NaLi₂AcBi₂ intermetallic (space group #164); B1WC; volume 26.5 Å³/atom
CH₄N₂Se (space group #129), under 1 GPa; MACE-MPA-0+D3(BJ) (machine-learned potential) (remark: doubtful: it relaxed to a cell whose proportions differ from the given one's by over 8%); volume 11.4 Å³/atom
ordered Si₂.₅Ge₀.₅C₂ (space group #44), -2% uniaxial strain parallel to [100]; PET-MAD-S 1.6 (machine-learned potential); volume 11.7 Å³/atom
Pt3TeSe5 (space group R3); r2SCAN+D3(BJ); volume 21.5 Å³/atom
zinc monoxide (space group #160), under biaxial strain of -3% in the (10-10) plane; HSE06 hybrid DFT; volume 11.7 Å³/atom [expt.: unstrained ZnO (P63mc): volume = 11.80 Å³/atom (diffraction)]
CoNi₇ intermetallic (space group #187); PET-OMat-S (machine-learned potential); volume 10.8 Å³/atom
vanadium palladium nitride V₃PdN (space group #221); DFT-LDA; volume 11.6 Å³/atom
tungsten cobalt nickel silicide WCo₄NiSi₉ (space group #160), -1.2% uniaxial strain parallel to [1-100]; DFT (PBEsol); volume 12.8 Å³/atom
MgLa₃Mn intermetallic (space group #221); r2SCAN-L; volume 30.4 Å³/atom
Li3AsO4 (space group P-43n), +3% biaxial strain in the (001) plane; DFT (PBEsol); volume 10.7 Å³/atom
ordered Hf₀.₇₅Zr₀.₂₅S₀.₅Se₁.₅ (space group #156); MACE-MPA-0+D3(BJ) (machine-learned potential); volume 23.5 Å³/atom
ordered In₀.₂Ga₀.₈P₀.₄Sb₀.₆ (space group #44); r2SCAN meta-GGA; volume 26.2 Å³/atom
manganese rhodium tungsten oxide MnRh₂WO₈ (space group #65), under biaxial strain of -2.4% in the (100) plane; r2SCAN meta-GGA; volume 10.1 Å³/atom
Ge2Si2C (space group Imm2), at 4 GPa; DFT (PBEsol); volume 16.3 Å³/atom
LiTePSe (space group #160); r2SCAN meta-GGA; volume 26.6 Å³/atom
InB3N2As2 (space group Cm), at 3 GPa; DFT (PBEsol); volume 12.4 Å³/atom
ordered CdSe₀.₅Te₀.₅ (space group #160); OFR2; volume 31.1 Å³/atom
C₁₀H₁₅N₃O₈ (space group #1); SevenNet-l3i5+D3(BJ) (machine-learned potential); volume 8.5 Å³/atom [expt.: volume = 8.78 Å³/atom (291 K, diffraction)]
Nb₂PtAl₃ intermetallic (space group #166); MACE-MPA-0 (machine-learned potential); volume 15.7 Å³/atom
PdSnTeSe₃ (space group #4), -2% uniaxial strain parallel to [010]; r2SCAN meta-GGA; volume 26.5 Å³/atom
TaTi2C2 (space group P63/mmc); DFT (PBEsol); volume 12.5 Å³/atom
La2Ag3Ni (space group Pmm2); r2SCAN+rVV10; volume 23.0 Å³/atom
tungsten silicide (space group #62), under biaxial strain of +1.6% in the (001) plane; HSE06 hybrid DFT; volume 14.4 Å³/atom [expt.: unstrained WSi2 (I4/mmm): volume = 13.48 Å³/atom (diffraction)]
C40 NbSi2 (space group P6222), +1.5% biaxial strain in the (10-10) plane; DFT (PBEsol); volume 14.7 Å³/atom [expt.: unstrained NbSi2 (P6222): volume = 14.60 Å³/atom (diffraction)]
MnFeCo2Ge2 (space group Pmc21); MACE-MPA-0 (machine-learned potential) (remark: doubtful: it relaxed to a cell whose proportions differ from the given one's by over 8%); volume 12.3 Å³/atom
Cu3GaTe4 (space group I-42m); DFT (PBEsol); volume 25.4 Å³/atom
ordered In₀.₂₅Ga₀.₅Al₀.₂₅As (space group #6), -0.75% uniaxial strain parallel to [100]; DFT (PBEsol); volume 24.1 Å³/atom
C4Br6 (space group R-3m), at 4.5 GPa; MACE-MPA-0+D3(BJ) (machine-learned potential); volume 21.3 Å³/atom
rubidium niobium oxide Rb₃NbO₄ (space group #121), under biaxial strain of +1.5% in the (100) plane; HSE06 hybrid DFT; volume 24.9 Å³/atom
LaGdNi₄Ga₂ intermetallic (space group #187), under 8 GPa; DFT (PBEsol); volume 15.6 Å³/atom
Hf₂PdZn intermetallic (space group #225); rev-vdW-DF2; volume 18.1 Å³/atom
NbPt intermetallic (space group #129); SCAN; volume 16.7 Å³/atom